Simulation summary

r2SCAN meta-GGA run on cubic perovskite BaNbO3 (Pm-3m), at 15 GPa finished: atomic volume = 12.8 Å^3/atom [measured: BaNbO3 (Pm-3m) at ambient pressure: volume 13.18 Å³/atom (diffraction)]
HSE06 hybrid DFT run on SnSi5C6 (P3m1) finished: theoretical VBM–CBM gap = 1.58 eV